Calculated properties

Within Tersoff (force field), Ge5Si3 in P3m1 (+0.5% biaxial strain in the (0001) plane) is found to have a V/N of 21.8 A^3/atom.

Experiment gives PbSe (Fm-3m) a volume of 28.67 Å³/atom (298 K, diffraction). Within r2SCAN+rVV10+SOC, rock-salt PbSe in Fm-3m (started as rocksalt) is found to have a V/N of 28.7 A^3/atom.